Calculated properties

With HSE06, we obtain for CaYS2 [P63/mmc] a calculated Eg of 0.00 eV. Calculations on Ba2CdO3 [Immm] with GGA-PBEsol yield an electron band mass of 0.57 mₑ. With r²SCAN, we obtain for RhPd [P-3m1] an electronic density of states near the Fermi level (within about 0.2 eV) of 1.850 states/eV per atom, an average band velocity magnitude at EF of 2.682 10⁵ m/s, an unscreened plasma energy averaged over polarisation directions of 6.214 eV, a basal-plane Drude plasma energy ħω_p of 6.377 eV, a ħω_p,c of 5.876 eV and a direction-averaged ρλ of 5.576 10⁻¹⁶ Ω m². Calculations on TiNb2CN2 [I4/mmm] with MACE-MPA-0 (machine-learned potential) yield a formation enthalpy of -1.02 eV per atom. Calculations on cubic AlAs with r²SCAN (remark: without LO-TO splitting) yield a maximum zone-center phonon frequency (no LO-TO splitting) of 358 cm^-1. As measured, AlAs (F-43m) has a highest zone-centre phonon of 363 cm⁻¹ (zinc blende, Raman). Calculations on Rb2Pt3Se4 [Fmmm] with r²SCAN yield a volume per atom of 27.9 A^3/atom. Calculations on Li2SrI4 [C2/m] with LC-ωPBE yield a lowest optical-branch frequency at the BZ center (negative for an imaginary mode) of 30.50 cm^-1. Calculations on TiNi2Al3 [P-3m1] (on the lattice of CoNi2Al3) with GGA-PBEsol yield a c-axis resistivity–mean free path product of 8.117 10⁻¹⁶ Ω m². With r2SCAN+rVV10, we obtain for SnFe2I6 [C2/m] (remark: without LO-TO splitting) a maximum zone-center phonon frequency (no LO-TO splitting) of 170 cm^-1. With r²SCAN, we obtain for RbCd2BO3Br2 [R32] an electron band mass of 0.48 mₑ. With GGA-PBEsol, we obtain for Mg2CdNi3Zn2 [Immm] an electronic density of states near the Fermi level (within about 0.2 eV) of 0.355 states/eV per atom. Calculations on Co2GeS4 [I-42m] with PBEsol+SOC yield a total magnetic moment per atom of 0.00 μ_B/atom. With r²SCAN, we obtain for MgSnP2O8 [C2/m] (-1% biaxial strain in the (100) plane) a calculated minimum direct band gap of 3.871 eV. With AM05, we obtain for Ba2Mg3Ge [R-3m] a volume per atom of 29.1 A^3/atom. With r²SCAN, we obtain for Ti3N2 [R-3m] (on the lattice of Hf3N2) an electronic density of states near the Fermi level (within about 0.2 eV) of 0.529 states/eV per atom. Calculations on CuAlTe2 [Pm] (at 0.5 GPa) with LDA yield a lowest optical-branch frequency at the BZ center (negative for an imaginary mode) of 22.28 cm^-1. Calculations on ordered SrZn0.75Hg0.25As [P1] with PBE0 (remark: doubtful) yield a calculated minimum direct band gap of 2.077 eV. Calculations on TiFeCuIn [F-43m] with GGA-PBEsol (remark: not the ground state; without LO-TO splitting) yield a maximum zone-center phonon frequency (no LO-TO splitting) of 235 cm^-1. Calculations on Nb3Ru [Immm] with HSE06 yield a volume per atom of 16.6 A^3/atom. Calculations on HfTaN [P3m1] (on the lattice of HfZrN) with GGA-PBEsol (remark: without LO-TO splitting) yield a maximum zone-center phonon frequency (no LO-TO splitting) of 461 cm^-1. Calculations on InAlBP3 [Cm] with PET-MAD-S 1.6 (machine-learned potential) yield a formation enthalpy of -0.32 eV per atom. With GGA-PBEsol, we obtain for MnRh2Ga [Fm-3m] (-0.75% uniaxial strain along [001]) a volume per atom of 13.3 A^3/atom. With MACE-MPA-0 (machine-learned potential), we obtain for Cu2SnS3 [Imm2] (-1% biaxial strain in the (001) plane) a ΔE vs. the undeformed cell of 0.788 meV per atom and an average in-plane stress (tensile positive) of -0.629 GPa. Calculations on ordered Ti0.5Zr0.5S0.5Se1.5 [P1] with rVV10 yield a highest Γ-point phonon frequency of the simulation cell of 303.9 cm^-1. With GGA-PBEsol, we obtain for IrCu2Ga [P4/mmm] a Debye temperature ΘD from the average sound velocity of 362.6 K. Calculations on ordered Ta0.5Nb0.5OBr2I [Cm] with HSE06+D3(BJ) yield a calculated Eg of 1.75 eV. With r2SCAN+D3(BJ), we obtain for CoV2S6 [C2/m] a volume per atom of 17.2 A^3/atom. Calculations on wurtzite GaN [P63mc] (+2% biaxial strain in the (10-10) plane) with GFN1-xTB (tight binding) yield a lowest optical-branch frequency at the BZ center (negative for an imaginary mode) of 98.28 cm^-1. Calculations on Y2O2Se [P-3m1] with r²SCAN yield a volume per atom of 17.3 A^3/atom. With GW (G0W0@PBEsol), we obtain for BeCN2 [I-42d] (at 12 GPa) a calculated minimum direct band gap of 6.513 eV. Calculations on Ag3Al5 [Amm2] with BEEF-vdW yield a volume per atom of 17.1 A^3/atom. Calculations on BaAu2B2 [I4/mmm] with MACE-MPA-0 (machine-learned potential) yield a compression modulus of 49 GPa.